At the r²SCAN level, zinc silicon arsenide (No. 160) shows a lattice constant a of 3.957 Å, a lattice constant c of 19.28 Å, a density of 4.638 g/cm³, a mean distance to the nearest neighbour of 2.355 Å, a shortest distance from Zn to its first shell of neighbours of 2.369 Å and a longest distance from Zn to its first shell of neighbours of 2.533 Å. Measurements on ZnSiAs2 (chalcopyrite, I-42d) find a density of 4.7 g/cm³.
According to r²SCAN, Mg2Sc2Cu (No. 139) has a lattice constant a of 3.278 Å, a lattice constant c of 19.26 Å, a density of 3.243 g/cm³, a mean distance to the nearest neighbour of 2.907 Å and a mean distance from Cu to its 8 nearest neighbours of 2.787 Å.
At the HSE06 level, delafossite silver indium oxide (uniaxial strain ε = +1.2% along [1-100]) shows a lattice constant a of 3.322 Å, a lattice constant c of 18.85 Å, a density of 7.098 g/cm³, a mean distance to the nearest neighbour of 2.107 Å, a shortest distance from In to its first shell of neighbours of 2.179 Å and a longest distance from In to its first shell of neighbours of 2.195 Å. In the lab, unstrained AgInO2 (3-layer polytype, R-3m) shows a = 3.276, c = 18.875 Å (powder X-ray diffraction).
At the r²SCAN level, chalcostibite copper antimony disulfide (No. 62) (uniaxial strain ε = -1.5% along [100]) shows a lattice constant a of 5.992 Å, a lattice constant b of 3.800 Å, a lattice constant c of 14.62 Å, a density of 4.979 g/cm³, a mean distance to the nearest neighbour of 2.321 Å and a shortest distance from Cu to its first shell of neighbours of 2.274 Å. In experiments on CuSbS2 (Pnma), a = 6.016, b = 3.797, c = 14.499 Å (powder XRD, on the paper's own axes). In experiments on unstrained CuSbS2 (chalcostibite, Pnma), the density is 4.95 g/cm³.
According to r²SCAN, LaCo (No. 63) has a lattice constant a of 4.828 Å, a lattice constant b of 8.360 Å, a lattice constant c of 4.611 Å, a density of 7.061 g/cm³, a mean distance to the nearest neighbour of 2.661 Å and a mean distance from La to its 6 nearest neighbours of 3.016 Å.
At the r²SCAN level, AuCuCoSn (No. 156) (P = 15 GPa) shows a lattice constant a of 3.847 Å, a lattice constant c of 4.777 Å, a density of 11.88 g/cm³, a mean distance to the nearest neighbour of 2.434 Å, a shortest distance from Au to its first shell of neighbours of 2.509 Å and a longest distance from Au to its first shell of neighbours of 2.532 Å.
According to r²SCAN, wurtz-kesterite copper zinc silicon sulfide (-0.75% equibiaxial strain in (001)) has a lattice constant a of 6.066 Å, a lattice constant b of 6.321 Å, a lattice constant c of 9.581 Å, a density of 4.072 g/cm³, a mean distance to the nearest neighbour of 2.196 Å and a shortest distance from Si to its first shell of neighbours of 2.139 Å. In the lab, Cu2ZnSiS4 (Pc) shows a = 6.134 Å (synchrotron powder X-ray diffraction, on the paper's own axes). In the lab, unstrained Cu2ZnSiS4 (orthorhombic wurtz-stannite, Pmn21) shows a density of 3.97 g/cm³ (calculated from X-ray cell).
At the r²SCAN level, Ba2Y2O5 (C2/m) shows a lattice constant a of 12.35 Å, a lattice constant b of 4.299 Å, a lattice constant c of 7.083 Å, a density of 5.655 g/cm³, a mean distance to the nearest neighbour of 2.348 Å and a β of the conventional cell of 123.7 °.
At the r²SCAN level, Mg4TaNbN6 (No. 8) (P = 5 GPa) shows a lattice constant a of 6.350 Å, a lattice constant b of 10.45 Å, a lattice constant c of 4.294 Å, a density of 5.305 g/cm³, a mean distance to the nearest neighbour of 1.993 Å and a shortest distance from Nb to its first shell of neighbours of 1.906 Å.
At the r2SCAN+D3(BJ) level, Pt3TeS2Se3 (No. 156) shows a lattice constant a of 3.714 Å, a lattice constant c of 15.75 Å, a density of 8.950 g/cm³ and a mean distance to the nearest neighbour of 2.500 Å.
At the r²SCAN level, Ta2CN (P3m1) (-1% biaxial strain in the (0001) plane) shows a lattice constant a of 3.219 Å, a lattice constant c of 5.941 Å, a density of 12.09 g/cm³, a mean distance to the nearest neighbour of 2.036 Å, a shortest distance from N to its first shell of neighbours of 2.032 Å and a longest distance from N to its first shell of neighbours of 2.094 Å.
According to PBEsol, Si5C (No. 44) (P = 6 GPa) has a lattice constant a of 3.463 Å, a lattice constant b of 10.67 Å, a lattice constant c of 5.013 Å, a density of 2.733 g/cm³, a mean distance to the nearest neighbour of 2.027 Å and a shortest distance from Si to its first shell of neighbours of 1.878 Å.
According to r²SCAN, Ge11Si5 (P3m1) has a lattice constant a of 3.949 Å, a lattice constant c of 25.93 Å, a density of 4.455 g/cm³ and a mean distance to the nearest neighbour of 2.411 Å.
According to r²SCAN, Hf4GeC2S (No. 187) has a lattice constant a of 3.337 Å, a lattice constant c of 12.74 Å, a density of 11.39 g/cm³ and a mean distance to the nearest neighbour of 2.399 Å.
At the r²SCAN level, BaAs2B2O7 (No. 155) shows a lattice constant a of 4.933 Å, a lattice constant c of 21.92 Å, a density of 4.538 g/cm³, a mean distance to the nearest neighbour of 1.631 Å and a mean distance from As to its 3 nearest neighbours of 1.779 Å.
According to r²SCAN, HgMg3Te4 (No. 38) (uniaxial strain ε = -1% along [001]) has a lattice constant a of 4.625 Å, a lattice constant b of 9.219 Å, a lattice constant c of 12.80 Å, a density of 4.768 g/cm³, a mean distance to the nearest neighbour of 2.801 Å and a shortest distance from Hg to its first shell of neighbours of 2.844 Å.
According to r²SCAN, FeNi4 (Immm) (+3% biaxial strain in the (100) plane) has a lattice constant a of 2.436 Å, a lattice constant b of 3.606 Å, a lattice constant c of 12.80 Å, a density of 8.582 g/cm³, a mean distance to the nearest neighbour of 2.436 Å and a shortest distance from Ni to its first shell of neighbours of 2.436 Å. Experimentally, unstrained Fe0.2Ni0.8 (alloy, fcc, Fm-3m) has a density of 8.65 g/cm³ (298 K).
According to PBEsol, SrBi2SnO6 (R3) has a lattice constant a of 5.962 Å, a lattice constant c of 15.05 Å, a density of 7.741 g/cm³, a mean distance to the nearest neighbour of 2.176 Å and a mean distance from Bi to its 6 nearest neighbours of 2.396 Å.
According to r²SCAN, MgHg4S4Se (No. 160) (-0.8% equibiaxial strain in (0001)) has a lattice constant a of 4.170 Å, a lattice constant c of 51.47 Å, a density of 6.646 g/cm³, a mean distance to the nearest neighbour of 2.536 Å, a shortest distance from Mg to its first shell of neighbours of 2.447 Å and a longest distance from Mg to its first shell of neighbours of 2.549 Å.
At the r²SCAN level, FeSi (Pm-3m) (at 9 GPa) shows a lattice constant a of 2.700 Å, a density of 7.078 g/cm³, a mean distance to the nearest neighbour of 2.339 Å, a shortest distance from Fe to its first shell of neighbours of 2.339 Å, a longest distance from Fe to its first shell of neighbours of 2.339 Å and a change in volume of -3.058 %. As measured, FeSi (P213) at ambient pressure has a density of 6.1 g/cm³. As measured, FeSi (Pm-3m) has a = 2.77 Å (film, X-ray diffraction).
According to HSE06+D3, indium monoselenide (No. 12) (uniaxial strain ε = -4.5% along [001]) has a lattice constant a of 11.62 Å, a lattice constant b of 4.104 Å, a lattice constant c of 4.875 Å, a density of 5.883 g/cm³, a mean distance to the nearest neighbour of 2.669 Å and a shortest distance from Se to its first shell of neighbours of 2.669 Å. In experiments on unstrained InSe (phase not stated), the density is 5560 kg/m³.
According to r²SCAN, Mg2ZnN2 (No. 139) (P = 12 GPa) has a lattice constant a of 3.022 Å, a lattice constant c of 11.93 Å, a density of 4.330 g/cm³, a mean distance to the nearest neighbour of 1.929 Å, a shortest distance from Zn to its first shell of neighbours of 1.807 Å and a longest distance from Zn to its first shell of neighbours of 1.807 Å.
At the r²SCAN level, Ag7Sn (No. 225) shows a lattice constant a of 8.318 Å, a density of 10.09 g/cm³ and a mean distance to the nearest neighbour of 2.941 Å.
At the PBEsol level, TaAu5 (No. 38) shows a lattice constant a of 4.829 Å, a lattice constant b of 8.543 Å, a lattice constant c of 4.921 Å, a density of 19.07 g/cm³, a mean distance to the nearest neighbour of 2.789 Å and a mean distance from Ta to its 12 nearest neighbours of 2.865 Å.